* monoclinic ordered ReS1.25Se0.75 (No. 6), (001)-plane biaxial strain: -1.5%: optB88-vdW calculated band gap E_g 0.00 eV
* monoclinic N3Nb2Ta (No. 12): revPBE density of states within about 0.4 eV of the Fermi energy 0.418 states/eV per atom
* orthorhombic Al2BiO8P (No. 16): SevenNet-l3i5+D3(BJ) (machine-learned potential) (remark: without LO-TO splitting) highest optical phonon frequency at Γ 1037 1/cm
* rhombohedral CaHgMg2O4 (No. 160): SevenNet-l3i5 (machine-learned potential) E_f -2.05 eV atom⁻¹
* HfZr2TiN4 (P2/m): PET-OMAD-S (machine-learned potential) arithmetic mean of the Voigt and Reuss shear moduli 137.0 GPa, Young's modulus E in the Hill approximation 346.9 GPa, Poisson's ratio (Hill) 0.266, isotropic aggregate V_P 7.029 km/s, isotropic aggregate V_S 3.969 km/s, Θ_D (elastic) 589.3 K
* hexagonal O2Si (No. 179), uniaxially strained by +1.5% along [0001], zero transverse strain: non-SCC DFTB (tight binding) E_strain 1.999 meV/atom, σ (uniaxial, tension positive) 2.481 GPa
* tetragonal GeHfO8SiSn (No. 119): mBJ directionally averaged hole effective mass (harmonic mean) 2.857 m₀
* tetragonal CuO (No. 136): PET-MAD-S 1.6 (machine-learned potential) atomic volume 11.8 Å3/atom; vs measured: CuO (C2/c): volume 10.13 Å³/atom (diffraction)
* Ga4Se3S (Pm): GW (G0W0@PBE) calculated band gap E_g 1.87 eV
* cubic CaO6PbRuZr (No. 216): r2SCAN (remark: doubtful: it includes the strain energy of another functional's geometry) E_f -2.35 eV atom⁻¹
* hexagonal Bi5Pb (No. 189), under an applied pressure of 1.5 GPa: PBEsol unit-cell parameter a 6.050 Å, unit-cell parameter c 5.558 Å, density 11.80 g/cm³, average nearest-neighbour interatomic distance 3.432 Å, minimum distance from Pb to its nearest neighbors 3.441 Å, longest Pb–X distance (X = first-shell neighbor) 3.493 Å
* monoclinic ordered Zr0.5Ti0.5Se2 (No. 10), (100)-plane biaxial strain: -0.75%: r²SCAN+D3(BJ) E_strain 1.354 meV/atom, avg. in-plane stress (+ = tension) -1.059 GPa